GePb2SiSr2 (#74) by PBEsol -> ΔEf -0.19 eV per atom
Ir2LaZn2 (#139) by r2SCAN -> DOS within ~0.2 eV of EF 0.405 states/eV per atom
BaBiFSe2 (#129) by HSE06+BSE -> median of the energy distribution of optical transitions 1.800 eV
rock salt tin monotelluride by HSE06 -> theoretical direct gap Eg,dir 0.244 eV [lab value: band gap = 0.18 eV (rock salt)]
urea (CH4N2O) (P-421m), at 4 GPa by HSE06+D3 -> (V − V0)/V0 -13.46 %
FeLuNTi2 (#123), at 3 GPa by PBEsol -> DOS within ~0.2 eV of EF 1.075 states/eV per atom, spin polarisation in the vicinity of the Fermi level -2.54 %, highest spin moment of any atom 2.183 μ_B
B2 MnNi (#221) by PET-OMat-S (machine-learned potential) -> ΔEf -0.07 eV per atom
Al6Se5S (P3m1) by EV93 -> electron effective mass 0.58 m0
GaInNd2 (#123) by PBEsol -> D_calc 7.666 g cm⁻³, average nearest-neighbour interatomic distance 3.174 Å, unit-cell parameter a 3.685 Å, lattice parameter c 7.545 Å, avg. NN distance at the Nd site (14 neighbors) 3.431 Å
AlAsIn3N3 (#6), +2.4% biaxial strain in the (100) plane by r2SCAN -> theoretical bandgap energy 0.00 eV
Ag2Cu2InMgSc2 (#115), on the lattice of Sc2Ag2Cu2InGa by PBEsol -> elastic stiffness constant C33 139.8 GPa, elastic stiffness constant C44 69.02 GPa, Poisson's ratio from the Hill-averaged bulk and shear moduli 0.337, aggregate compressional wave velocity VP 4.862 km s⁻¹, polycrystalline transverse sound velocity 2.412 km s⁻¹, θD^el 316.6 K
Hf3Y4 (#139), +3% biaxial strain in the (001) plane, other dimensions held by r2SCAN (remark: doubtful: the average over energy may be far from the value at the Fermi level itself, and can even change the other way) -> DOS within ~0.2 eV of EF 1.645 states/eV per atom
IrRu3 (#25) by MACE-MPA-0 (machine-learned potential) -> V/N 14.0 Å³/atom
CuMnO2 (#2), +2% uniaxial strain along [100] by HSE06 -> theoretical bandgap energy 1.99 eV
Bi2GeS4 (#119) by r2SCAN -> D_calc 5.970 g cm⁻³, average nearest-neighbour interatomic distance 2.745 Å, unit-cell parameter a 5.591 Å, lattice parameter c 11.01 Å, mean radius of the first coordination shell around the sulfur site 2.786 Å
NiPdSn8 (#21) by PBEsol (remark: doubtful) -> DOS within ~0.2 eV of EF 0.347 states/eV per atom